GFN1-xTB (tight binding) run on 4H-germanium, -1.5% biaxial strain in the (0001) plane finished: lowest zone-center optical phonon frequency (negative if imaginary) = 40.10 1/cm
optB88-vdW run on CdZnAl₄O₈ (space group F4̄3m), at 20 GPa finished: average volume per atom = 9.4 A^3/atom
GGA-PBE run on ZrTaTi₂Si₄ (space group Pmmm), at 8 GPa finished: density of states within about 0.2 eV of the Fermi energy = 0.498 states/eV per atom
PET-OMAD-S (machine-learned potential) run on Sn₂CGe (space group P4̄m2) finished: lowest zone-center optical phonon frequency (negative if imaginary) = 80.01 1/cm
PBE+D3(BJ) run on Zn2NCl (space group P3m1) (remark: doubtful) finished: C44 = 5.88 GPa, Poisson's ratio (Hill) = 0.346
PET-OMAD-S (machine-learned potential) run on rutile germanium oxide, -4.5% uniaxial strain along [001] finished: average volume per atom = 9.3 A^3/atom [measured: unstrained GeO2 (P42/mnm): volume 9.26 Å³/atom (diffraction)]
GGA-PBEsol run on BaHfZn₂ (space group P4/mmm), -1% uniaxial strain along [110] finished: lattice parameter a = 3.397 Å, length of lattice vector c = 7.782 Å, density ρ = 8.259 g/cm³, average nearest-neighbor distance ⟨dNN⟩ = 2.950 Å, smallest first-neighbour distance of hafnium = 2.801 Å, first-shell Hf bond distance (max.) = 2.815 Å
PBE+U run on CrFePbO5 (space group C2/m) finished: lattice parameter a = 14.14 Å, b = 5.610 Å, length of lattice vector c = 7.364 Å, conventional-cell β = 112.5 degrees
LAK run on InGaO₃ (space group R32), R3 order with 75% unlike pairs (remark: doubtful: it includes the strain energy of another functional's geometry) finished: energy difference ΔE with respect to the R3̄ ordered configuration = 21.13 meV per atom
MACE-MPA-0 (machine-learned potential) run on Pb₆ZnTe₇ (space group R3̄m) finished: ΔHf = -0.38 eV atom⁻¹
GGA-PBE run on Fe3Co2Pt (space group P-3m1) finished: density of states within about 0.2 eV of the Fermi energy = 1.015 states/eV per atom, spin polarisation in the vicinity of the Fermi level = -73.06 %, maximum local spin moment = 2.800 μB
GGA-PBEsol run on wurtzite indium(III) phosphide, +1% biaxial strain in the (0001) plane finished: lattice parameter a = 4.184 Å, length of lattice vector c = 6.762 Å, density ρ = 4.724 g/cm³, average nearest-neighbor distance ⟨dNN⟩ = 2.551 Å, smallest first-neighbour distance of indium = 2.551 Å, first-shell In bond distance (max.) = 2.554 Å [measured: InP (P63mc): a = 4.142, c = 6.801 Å (nanostructure, X-ray diffraction); unstrained InP (cubic, F-43m): density 4.79 g/cm³]
SevenNet-l3i5 (machine-learned potential) run on VAl₃N (space group Pm3̄m) finished: average volume per atom = 12.9 A^3/atom
MACE-MPA-0+D3(BJ) (machine-learned potential) run on 1T-HfSe2 (space group P-3m1) (remark: without LO-TO splitting) finished: highest phonon wavenumber at q = 0 (without LO–TO splitting) = 212 1/cm
CHGNet 0.3.0 (machine-learned potential) run on B1 niobium(IV) carbide, at 3 GPa finished: average volume per atom = 11.3 A^3/atom [measured: NbC (Fm-3m) at ambient pressure: volume 11.16 Å³/atom (diffraction)]
LDA run on Pt₆Ge₂Si (space group P6̄2m), -1% uniaxial strain along [1-100] finished: lattice parameter a = 6.545 Å, length of lattice vector c = 3.539 Å, density ρ = 16.87 g/cm³, average nearest-neighbor distance ⟨dNN⟩ = 2.459 Å, smallest first-neighbour distance of germanium = 2.430 Å, first-shell Ge bond distance (max.) = 2.740 Å
GGA-PBE run on DyCr₄Fe₂Ga₆ (space group Immm) finished: lattice parameter a = 5.008 Å, b = 8.659 Å, length of lattice vector c = 8.792 Å
GGA-PBEsol run on CsSnI₂Br (space group Imma), Imma order finished: G_VRH = 8.81 GPa, Young's modulus (Voigt–Reuss–Hill average) = 22.88 GPa, energy difference ΔE with respect to the P4/mmm ordered configuration = 2.334 meV per atom, Poisson's ratio (Hill) = 0.299, longitudinal sound velocity vl (polycrystalline) = 2.620 km/s, isotropic aggregate VS = 1.404 km/s
PET-OMat-S (machine-learned potential) run on L10 FeNi, -1% biaxial strain in the (001) plane finished: strain energy = 1.611 meV per atom, average in-plane normal stress (+ tensile, − compressive) = -2.351 GPa
LAK run on molybdenum (space group Im3̄m) finished: average volume per atom = 16.3 A^3/atom [measured: volume 15.58 Å³/atom (diffraction)]
GGA-PBE run on MoWTe₄ (space group P6̄m2) (remark: doubtful) finished: harmonic average of the effective mass of holes over crystal directions = 0.540 m_e
GGA-PBEsol run on BaSnZr₂O₆ (space group Pmm2), -0.5% biaxial strain in the (001) plane finished: average electron effective mass = 0.78 m_e
PET-MAD-S 1.6 (machine-learned potential) run on Si₄GeSn₃ (space group Cm) (remark: without LO-TO splitting) finished: highest phonon wavenumber at q = 0 (without LO–TO splitting) = 419 1/cm
GGA-PBEsol run on cubic perovskite lead hafnium oxide finished: average volume per atom = 14.0 A^3/atom [measured: PbHfO3 (Pbam): volume 13.97 Å³/atom (diffraction)]
PBE+D4 run on CuAlCl4 (space group P2/m), +2.4% uniaxial strain along [100], other dimensions held finished: strain energy = 0.926 meV per atom, σ (uniaxial, tension positive) = 0.554 GPa
LDA run on HfSTe, two-dimensional (2D) nanosheet, +1% biaxial strain in its plane finished: density of states within about 0.2 eV of the Fermi energy = 0.239 states/eV per atom, strain energy = 0.902 meV per atom, mean in-plane stress (σxx + σyy)/2 (negative in compression) = 0.666 N/m
PET-MAD-S 1.6 (machine-learned potential) run on Ta₅TiC₆ (space group Cmmm), +1.5% uniaxial strain along [100], other dimensions held finished: strain energy = 4.433 meV per atom, σ (uniaxial, tension positive) = 8.391 GPa
GGA-PBE run on AlCu (space group Pmmn), +2.4% biaxial strain in the (010) plane finished: first-shell Al bond distance (max.) = 2.945 Å, strain perpendicular to the (010) plane = -2.584 %
MACE-MPA-0 (machine-learned potential) run on Au₄ZrS₄ (space group I4̄2m) finished: ΔHf = -0.30 eV atom⁻¹
GGA-PBE run on InGaPSb (space group Pmm2), +2.4% biaxial strain in the (100) plane (remark: without LO-TO splitting) finished: highest phonon wavenumber at q = 0 (without LO–TO splitting) = 276 1/cm
PBE+D3(BJ) run on WReSe₄ (space group P6̄m2), at 1 GPa finished: volumetric change = -2.250 %
GGA-PBEsol run on ZrSiGe (space group F222) finished: ΔHf = -0.64 eV atom⁻¹